DFT results

When Be8SeS7 (space group F-43m) is calculated with PBEsol, the mass density is 2.686 g/cm3, the mean nearest-neighbour distance is 2.102 Å, the a-axis lattice constant is 9.757 Å, the mean separation ⟨d⟩ between selenium and its 4 closest neighbors is 2.175 Å and the mean separation ⟨d⟩ between sulfur and its 4 closest neighbors is 2.104 Å.
When zinc-blende GaN (space group F-43m) is calculated with PET-OMAD-S (machine-learned potential), the mean phonon thermal conductivity κ_ph at a temperature of 300 K is 188.6 W/(m·K) and the orientation-averaged phonon thermal conductivity at 300 K for isotopically pure material is 248.0 W/(m·K). In the lab, GaN (wurtzite, P63mc) shows a thermal conductivity of 2 W/(cm K).
When monoclinic ZnMgSe2 (space group Cm) is calculated with PBE+D3, the formation energy is -0.95 eV per atom.
We ran SevenNet-0 (machine-learned potential) on tetragonal ZnLiSb (space group P4/nmm) and found that its minimum optical phonon frequency ω_min at the Γ point (imaginary modes negative) is 38.74 cm⁻¹.
We ran r²SCAN+D3(BJ) on NaCl-type AgCl and found that its volume per atom is 20.8 A^3/atom. Experiment gives it a volume of 21.33 Å³/atom (diffraction).
When monoclinic AlBN2 (space group Cm) (+0.5% (001) biaxial strain) is calculated with LDA, the volume per atom is 8.9 A^3/atom.
We ran AM05 on TiNbC (space group R3m) and found that its N(E) within ~0.2 eV of E_F is 0.746 states/eV per atom and its Fermi velocity averaged over the Fermi surface is 3.278 10⁵ m/s.
We ran PBEsol on cubic CdY (space group Pm-3m) and found that its N(E) within ~0.2 eV of E_F is 1.151 states/eV per atom, its Fermi velocity averaged over the Fermi surface is 3.028 10⁵ m/s, its G_Hill is 30.70 GPa, its VRH Young's modulus is 79.47 GPa, its c11 is 86.07 GPa and its c12 is 53.61 GPa.
When ferroelectric NaNO2 (strained +2.25% in shear between [010] and [100]) is calculated with PBEsol, the isotropic aggregate V_P is 4.403 km/s, the transverse acoustic velocity v_T in polycrystalline form is 2.309 km/s and the Debye temperature Θ_D from the average sound velocity is 325.1 K. When unstrained NaNO2 (Imm2) is measured, the Debye temperature is 302 K (single crystal, calorimetric, specific heat below about 4 K).
When tetragonal Al2GaP2N (space group I-4m2) is calculated with PBEsol+D3(BJ), the hole effective mass (harmonic mean over directions) is 0.254 m_0.
We ran r2SCAN on tetragonal GeSi3 (space group P-4m2) (+3.6% (110) biaxial strain) and found that its lattice strain Δd/d_0 of the (110) planes is -2.622 %.
When L12 Ni3Ge is calculated with LDA+SOC, the computed energy band gap is 0.00 eV.